Computed values

| Crystal | Space group | Case | lab value | Functional | Remark | Result |
|---|---|---|---|---|---|---|
| ordered Mg<sub>0.4</sub>Cd<sub>0.6</sub>Te(11-20) | No. 160 | film 4.6 angstroms in thickness | - | SevenNet-0 (machine-learned potential) | - | surface energy 0.2 J/m² |
| B2 AlCo(110) | - | film 8.1 angstroms in thickness | - | DFT-PBE | - | density of states within about 0.2 eV of the Fermi level 0.744 states/eV per atom |
| ordered Hf<sub>0.5</sub>Ti<sub>0.5</sub>O<sub>2</sub>(001) | No. 4 | film 5.1 angstroms in thickness | - | DFT-PBEsol | - | mean distance to the nearest neighbour 1.886 Å; distance between the film's outermost nuclei 4.253 Å; shortest distance between two atoms 1.851 Å |
| WMoS4 | P-3m1 | Br substituting for S (site 3 of 4), 1 in 32 | - | r2SCAN+rVV10 | - | substitution energy 2.0 eV |
| Ga2SeS | C2/m | sheet, 2 layers | - | PBE+D3(BJ) | - | mean distance to the nearest neighbour 2.392 Å; height between the outermost atoms 12.85 Å; mean spacing of the layers 7.917 Å |
| rhombohedral Bi<sub>2</sub>Se<sub>3</sub> | No. 166 | free-standing 2D crystal, 2 layers thick | - | PBE+D3(BJ) | - | hole mass (harmonic mean over directions) 0.432 m_e |
| Cd2ZnS3 | C2 | (100) surface, 6.0 Å film | - | DFT-PBE | doubtful: it includes the strain energy of another functional's geometry | surface energy 0.5 J/m² |
| Mg2CdZn3O6 | Pm | - | - | MACE-MPA-0 (machine-learned potential) | - | volume 11 Å³ per atom |
| MoSSe | No. 187 | phosphorus substitutional on sulfur, x_P = 25% | - | PBE+D3(BJ) | doubtful | net spin moment of the cell 0.145 μB; largest spin moment on one atom 0.093 μB |
| NbW<sub>2</sub>(010) | No. 69 | film 4.6 angstroms in thickness | - | DFT-PBE | - | surface energy 2.9 J/m² |
| Mo<sub>3</sub>Nb<sub>2</sub> | No. 12 | - | - | DFT-PBE | - | lowest optical phonon at the zone centre (negative if imaginary) 146.6 cm⁻¹ |
| Co<sub>2</sub>S<sub>4</sub>Zn | No. 227 | neutral interstitial cobalt, relative to the pure elements, supercell of 28 atoms | - | revPBE | doubtful: it includes the strain energy of another functional's geometry | formation energy 2.3 eV |
| Hf<sub>3</sub>S<sub>5</sub>Se | - | arsenic substitutional on sulfur (site 1 of 2) in a sheet, x_As = 5% | - | DFT (LDA) | doubtful | work function 6.3 eV |
| In2TeSe | - | sheet | - | revTPSS | doubtful | ionization energy 5.5 eV |
| CuTe2Br | P21/c | - | a = 8.345, b = 4.928, c = 15.733 Å (single crystal, 293 K, single-crystal X-ray diffraction, on the paper's own axes) | DFT-PBE | - | lattice constant a 8.414 Å; lattice constant b 5.239 Å; lattice constant c 12.75 Å; density 5.181 g/cm³; mean distance to the nearest neighbour 2.525 Å; β of the conventional cell 114.6 ° |
| In3GaTe2Se2 | P3m1 | Sb substituting for Te (site 1 of 2), 1 in 8 | - | PBE+D3(BJ) | - | lattice constant a 4.117 Å; lattice constant c 16.92 Å; mean distance from the doped site to its 3 nearest neighbours 2.801 Å; change in volume per atom -0.875 % |